Calculated properties

[GFN1-xTB (tight binding)] GaAl5As3P3 (Pmm2, No. 25): bulk modulus = 68 GPa
[PET-OMAD-S (machine-learned potential)] TaNbB2 (Amm2): bulk modulus = 247 GPa
[PET-OMAD-S (machine-learned potential)] ordered InAs0.125P0.375Sb0.5 (P3m1, No. 156): bulk modulus = 49 GPa
[MACE-MPA-0 (machine-learned potential)] HfZr2NbN4 (P-6m2, No. 187): bulk modulus = 287 GPa
[PET-OMat-S (machine-learned potential)] Y3LuNi4Sb4 (P-43m, No. 215): bulk modulus = 93 GPa
[RPBE] CdTe: bulk modulus = 31 GPa [measured: bulk modulus 42 GPa (zincblende, powder, high-pressure XRD)]
[MACE-MPA-0+D3(BJ) (machine-learned potential)] MgZn5O6 (P31m, No. 157): bulk modulus = 139 GPa
[GGA-PBE] TiCuAl (P3m1): bulk modulus = 106 GPa
[EAM (force field)] Fe3Co3NiPd2 (P31m, No. 157): bulk modulus = 154 GPa
[MACE-MPA-0 (machine-learned potential)] ordered In3Ga0.5Al1.5BSb6 (P1, No. 1): bulk modulus = 47 GPa
[r2SCAN meta-GGA] Sc2AlN3 (Immm, No. 71): bulk modulus = 225 GPa
[SevenNet-0 (machine-learned potential)] KRbHfCl6 (F-43m, No. 216): bulk modulus = 10 GPa